crystal; symmetry; case; theory; remark; result; lab value
Al12Pt2SrBa; I4/mmm; -; DFT (r2SCAN); -; "density of states N(E) averaged over approximately E_F ± 0.4 eV 0.258 states/eV per atom; alloy formation enthalpy from the P4/mmm parent compounds BaPtAl6 and SrPtAl6 0.960 meV/atom"; -
Pd2Zr3Hf; P4mm; -; hybrid DFT (HSE06); -; density of states N(E) averaged over approximately E_F ± 0.2 eV 0.524 states/eV per atom; -
CsCaMnCl6; C2; I substituting for Cl (site 1 of 3), 1 in 18; DFT-PBEsol; -; substitutional energy 0.86 eV; -
Sn3Zn6Ba2; P31m; Cs dopant on a Ba site, 1 in 6; optB88-vdW; doubtful: it includes the strain energy of another functional's geometry; substitutional energy 1.57 eV; -
Li4SrAs2; R-3m; -; hybrid DFT (HSE06); -; "calculated widest DOS gap near the Fermi level E_F 1.492 eV; calculated energy separation between the highest filled and lowest empty states 1.492 eV"; -
AlB2-type TaB2; -; (10-11) face, 12.4 Å film; DFT-PBEsol; -; surface energy γ 1.87 J m⁻²; -
Ti4SiBi2; I4/mcm; (1 0 1) face, 4.4 Å film; DFT-PBEsol; -; density of states N(E) averaged over approximately E_F ± 0.2 eV 1.472 states/eV per atom; -
rhombohedral CrCl3; R-3; -; DFT (LDA); -; "largest single-site spin moment (m_max) 2.693 μ_B; MAE (positive for easy axis) 0.009 meV/atom; MCA energy density (+ easy axis, − easy plane) 0.065 MJ/m³; orbital contribution to the magnetic moment of the most magnetic element -0.029 μ_B"; ordered moment 2.86 μB (single crystal, for Cr, 5.5 K, single-crystal neutron diffraction)
In4P2AsSb; P3m1; Ga dopant on an In site (next to 3 P and 1 Sb), 1 in 16; DFT (r2SCAN); -; "unit cell dimension a 4.295 angstrom; lattice constant c 14.18 angstrom; avg. dopant–NN distance (4 neighbors) 2.531 angstrom; atomic volume change ΔΩ/Ω_0 -1.283 %"; -
Ba2PbB6O12; R-3; La substituting for Ba, 1 in 4; DFT-PBEsol; -; "cell spin magnetic moment 1 μ_B; largest single-site spin moment (m_max) 0.168 μ_B"; -
Zn8AuCuHf2; Immm; -; DFT-PBEsol; -; E_f -0.19 eV atom⁻¹; -
CoCrP2; P21/m; (010) surface, 10.7 Å film; DFT-PBEsol; -; calculated band-gap energy 0.00 eV; -
Sn2Ge13Si; Cm; neutral interstitial Sn, 32-atom cell; AM05; doubtful: a label or description may not fit the structure that was computed; density of states N(E) averaged over approximately E_F ± 0.4 eV 0.119 states/eV per atom; -
VHfO4; P2/c; (0 1 0) face, 10.2 Å film; DFT-PBEsol; -; "density of states N(E) averaged over approximately E_F ± 0.2 eV 0.473 states/eV per atom; spin polarisation of the electronic states near the Fermi level 99.91 %; largest single-site spin moment (m_max) 0.917 μ_B"; -
CrTl2NaCl6; P-3m1; (11-20) face, 13.8 Å film; AM05; -; total magnetic moment per atom 0.30 Bohr magnetons per atom; -
BiZnCu; -; two-dimensional crystal; DFT (LDA); doubtful; density of states N(E) averaged over approximately E_F ± 0.4 eV 0.267 states/eV per atom; -
Cr2Sr3O8; R-3m; neutral vacant O site (5-fold site), 26-atom cell; hybrid DFT (HSE06); -; "cell spin magnetic moment 6 μ_B; largest single-site spin moment (m_max) 1.624 μ_B"; -
Cd5SSe3Te; R3m; -; DFT (r2SCAN); -; volume per atom 29.3 Å³ per atom; -
Fr2Se; -; (110) film, about 15 Å thick, with Cs for the outermost Fr; TM; -; valence band maximum below the vacuum level 3.10 eV; -
IrN2; P21/c; (0 1 0) face, 9.8 Å film; DFT-PBEsol; -; calculated band-gap energy 0.00 eV; -
beta′-MoO3; P21/c; Na substituting for Mo (6-fold site), 1 in 8; r²SCAN+rVV10; -; "cell spin magnetic moment 5 μ_B; largest single-site spin moment (m_max) 1.372 μ_B"; -
Li2PdSb; F-43m; neutral Li vacancy (next to 4 Li and 4 Pd), 32-atom cell; mBEEF; -; density of states N(E) averaged over approximately E_F ± 0.4 eV 0.330 states/eV per atom; -
Zn2AgBO4; I-42m; (1 0 0) face, 11.8 Å film; HSE03; -; calculated minimum direct band gap 1.871 eV; -
Cu2Au3Pd3; Immm; -; DFT (r2SCAN); -; density of states N(E) averaged over approximately E_F ± 0.2 eV 0.266 states/eV per atom; -